Calculated properties

Within DFT-PBE, MgZn4CoO6 (P3m1) (remark: not the ground state) is found to have a D_calc of 4.981 g/cm3, a mean nearest-neighbor separation of 1.993 Å, an a-axis lattice constant of 3.275 Å, a lattice constant c of 15.81 Å and a ⟨d⟩ from the Co site to its 4 NNs of 1.991 Å.
Within DFT-PBEsol, CuNiCo (Cm) is found to have a shortest Co–X distance (X in the first shell) of 2.394 Å and a maximum distance from Co to its first-shell neighbors of 2.525 Å.
Within MACE-MPA-0+D3(BJ) (machine-learned potential), Ge2ZrSnO6 (R3m) is found to have a c44 of 29.11 GPa, a Poisson's ratio from the Hill-averaged bulk and shear moduli of 0.336, an isotropic aggregate VP of 5.543 km s⁻¹, a polycrystalline transverse sound velocity of 2.753 km s⁻¹ and an elastic Debye temperature θD of 378.9 K.
Within DFT (LDA), PdPtSi (F-43m) (+3% uniaxial strain along [001]) is found to have a volume per atom of 14.8 A^3/atom.
Sb2STe2 (R3m) (+0.5% biaxial strain in the (0001) plane) was studied in PET-MAD-S 1.6+D3(BJ) (machine-learned potential), where its minimum optical phonon frequency ω_min at the Γ point (imaginary modes negative) equals 51.70 cm-1.
PbSn2Si (Pmm2) was studied in PET-OMat-S (machine-learned potential), where its minimum optical phonon frequency ω_min at the Γ point (imaginary modes negative) equals 33.85 cm-1.
Mn3Ir20B6 (Fm-3m) was studied in DFT-PBE, where its magnetization M equals 0.31 μB per atom.
Mg3SeTe2 (P-6m2) was studied in DFT-PBEsol, where its D_calc equals 4.635 g/cm3, its mean nearest-neighbor separation equals 2.871 Å, its a-axis lattice constant equals 4.030 Å, its lattice constant c equals 10.37 Å and its average distance from the Mg site to its first coordination shell equals 2.924 Å.
ordered Sn0.5Ge0.5O2 (Pmn21) was studied in mBJ, where its harmonic mean of the directional hole effective masses equals 1.846 m_e.
In4GaAlN6 (P3m1) (+2% uniaxial strain along [11-20], other dimensions held) was studied in DFT-PBE, where its effective mass of electrons equals 0.06 m_e.
WHfK2F12 (Cmmm) was studied in PBE0@PBE, where its theoretical Eg equals 5.44 eV.
Within DFT-PBEsol, a free-standing 2D crystal of BiAgPCl (remark: without LO-TO splitting) is found to have an ω_max(Γ) of 305 cm-1.
Within DFT-PBEsol, Cu2NiO4 (I41/a) is found to have a volume per atom of 9.5 A^3/atom.
Within DFT-PBEsol, Au2CuSn (P21/m) is found to have a ⟨d⟩ from the Au site to its 12 NNs of 2.931 Å.
Within rev-vdW-DF2, h-BN (P63/mmc) (-0.8% uniaxial strain along [1-100]) is found to have an effective mass of electrons of 0.52 m_e.
PdCo (C2/m) (+1% biaxial strain in the (100) plane, other dimensions held) was studied in MEAM (force field), where its E_strained − E_unstrained equals 5.361 meV per atom and its average of the two in-plane principal stresses (tension taken as positive) equals 6.407 GPa.
Cd3In2Ge3C2 (P-6m2) (at 3 GPa) was studied in DFT (LDA), where its electronic density of states near the Fermi level (within about 0.2 eV) equals 0.396 states/eV per atom.
β-indium monoselenide (P63/mmc) (+1.5% biaxial strain in the (0001) plane) was studied in PBE+D3(BJ) (remark: doubtful: the gap is so narrow that the bands may be crossed or inverted), where its theoretical minimum direct band gap equals 0.095 eV. Experiment gives unstrained InSe (P63/mmc) a band gap of 1.34 eV (12 K, photoluminescence).
Within PET-OMat-S (machine-learned potential), ZnSnN2 (R3m) is found to have a volume per atom of 14.0 A^3/atom.
Within DFT-PBE, PdNi (R-3m) (-1.5% uniaxial strain along [11-20]) is found to have an a-axis lattice constant of 2.700 Å, a lattice constant c of 12.75 Å, a D_calc of 10.34 g/cm3, a mean nearest-neighbor separation of 2.630 Å, a shortest Pd–X distance (X in the first shell) of 2.630 Å and a maximum distance from Pd to its first-shell neighbors of 2.700 Å.
ReSnS2Se2 (P3m1) (+1.5% biaxial strain in the (0001) plane) was studied in rev-vdW-DF2, where its electronic density of states near the Fermi level (within about 0.2 eV) equals 0.461 states/eV per atom, its E_strained − E_unstrained equals 4.855 meV per atom and its average of the two in-plane principal stresses (tension taken as positive) equals 2.537 GPa.
CdGeCrO4 (Pnma) was studied in PBE+U, where its volume per atom equals 13.6 A^3/atom.
LaRhGe3 (I4mm) was studied in DFT-PBE, where its electronic density of states near the Fermi level (within about 0.2 eV) equals 0.341 states/eV per atom.
SnZrSrBaO6 (F-43m) was studied in DFT-PBEsol, where its effective mass of electrons equals 0.39 m_e.